{"formula": "Na₂Bi₂SO₃", "sg": "Imm2", "case": "at 2 GPa", "xc": "GLLB-SC", "calculated band gap [eV]": 2.91}
{"formula": "NbVNi₆", "sg": "C2/m", "case": "+2% axial strain in the [001] direction", "xc": "MACE-MPA-0 (machine-learned potential)", "volume [Å³/atom]": 12.1}
{"formula": "NbWS₂Se₂", "case": "free-standing 2D crystal, biaxially strained in plane by +4.5%", "xc": "revPBE", "density of states within about 0.2 eV of the Fermi level [states/eV per atom]": 0.465, "energy relative to the unstrained cell [meV/atom]": 52.21, "mean in-plane stress, positive in tension [N/m]": 5.234}
{"formula": "NbMoS₃Se", "sg": "P3m1", "xc": "GFN1-xTB (tight binding)", "remark": "without LO-TO splitting", "highest zone-center phonon [cm-1]": 389}
{"formula": "RhCoAs", "sg": "Pnma", "case": "+3.6% uniaxial strain along [010]", "xc": "WC", "density of states within about 0.4 eV of the Fermi level [states/eV per atom]": 0.850, "spin polarisation near the Fermi level [%]": -18.40, "largest spin moment on one atom [μB]": 0.302}
{"formula": "layered LiCoO₂", "xc": "PBE+U", "remark": "without LO-TO splitting", "highest zone-center phonon [cm-1]": 589, "experimental value": "highest zone-centre phonon = 595 cm⁻¹ (rhombohedral layered, Raman spectroscopy)"}
{"formula": "MnSeO₄", "sg": "Cmcm", "case": "treated as non-magnetic", "xc": "GGA-PBEsol", "volume [Å³/atom]": 11.1, "experimental value": "MnSeO4 (Pnma): volume = 13.39 Å³/atom (diffraction)"}
{"formula": "La₂Pd₂GaAs", "sg": "Imm2", "xc": "GGA-PBEsol", "formation energy [eV/atom]": -1.02}
{"formula": "AsAlNSb", "sg": "P3m1", "xc": "PET-OMAD-S (machine-learned potential)", "formation energy [eV/atom]": 0.41}
{"formula": "GaN", "sg": "P6₃/mmc", "xc": "AM05", "shear modulus (Hill average) [GPa]": 89.41, "Young's modulus (Hill average) [GPa]": 226.1, "energy relative to the wurtzite structure [meV/atom]": 233.0, "Poisson's ratio (Hill average)": 0.264, "longitudinal speed of sound in a polycrystal [km/s]": 6.704, "experimental value": "GaN (P63mc): shear modulus = 118 GPa, longitudinal speed of sound = 7.8 km/s (from the single-crystal elastic constants); GaN (wurtzite, P63mc): Young's modulus = 287 GPa, Poisson's ratio = 0.23"}
{"formula": "ordered Mg₀.₂₅Hg₀.₃₇₅Zn₀.₃₇₅S", "sg": "P3m1", "case": "-2% equibiaxial strain in (0001)", "xc": "GGA-PBE", "calculated smallest direct gap [eV]": 0.346}
{"formula": "Hg4SSeTe2", "sg": "Pmm2", "xc": "HSE06", "calculated band gap [eV]": 0.00}
{"formula": "TiSn₃Se₈", "sg": "P2/m", "case": "+2.25% equibiaxial strain in (100)", "xc": "r2SCAN+D3(BJ)", "volume [Å³/atom]": 25.9}
{"formula": "LaYAl₂O₆", "sg": "R32", "case": "+1% equibiaxial strain in (0001)", "xc": "GGA-PBE", "volume [Å³/atom]": 11.0}
{"formula": "Sn3TiS4Se4", "sg": "P-3m1", "xc": "rev-vdW-DF2", "remark": "doubtful: the gap is so narrow that the bands may be inverted", "electron effective mass [m_e]": 0.46}
{"formula": "Mn₂SnO₄", "sg": "Imma", "xc": "PBE+U", "formation energy [eV/atom]": -2.06}
{"formula": "ordered Cd₀.₄Zn₀.₆Se₀.₈Te₀.₂", "sg": "Imm2", "case": "-3% equibiaxial strain in (001)", "xc": "revPBE", "electron effective mass [m_e]": 0.07}
{"formula": "GaB₃N₄", "sg": "Imm2", "case": "at 3 GPa", "xc": "rev-vdW-DF2", "electron effective mass [m_e]": 0.45}
{"formula": "3C-GeC", "case": "+1.2% axial strain in the [111] direction", "xc": "PET-OMAD-S (machine-learned potential)", "volume [Å³/atom]": 12.0}
{"formula": "ReTe₂", "sg": "Pa-3", "xc": "SCAN", "remark": "doubtful", "density of states within about 0.4 eV of the Fermi level [states/eV per atom]": 0.971}
{"formula": "BePbF₄", "sg": "Pnma", "xc": "RPBE", "electron effective mass [m_e]": 0.78}
{"formula": "H₄PF", "sg": "P6₃mc", "xc": "r²SCAN", "remark": "doubtful", "hole mass (harmonic mean over directions) [m_e]": 5.421}
{"formula": "W₃MoCrN₅", "sg": "P3m1", "xc": "GGA-PBEsol", "remark": "doubtful", "magnetic moment [μB/atom]": 0.07}
{"formula": "KFeTi₂O₆", "sg": "P4/mmm", "xc": "GGA-PBE", "density [g/cm³]": 4.114, "mean distance to the nearest neighbour [Å]": 2.075, "lattice constant a [Å]": 3.883, "lattice constant c [Å]": 7.674, "mean distance from the Fe site to its 12 nearest neighbours [Å]": 2.615}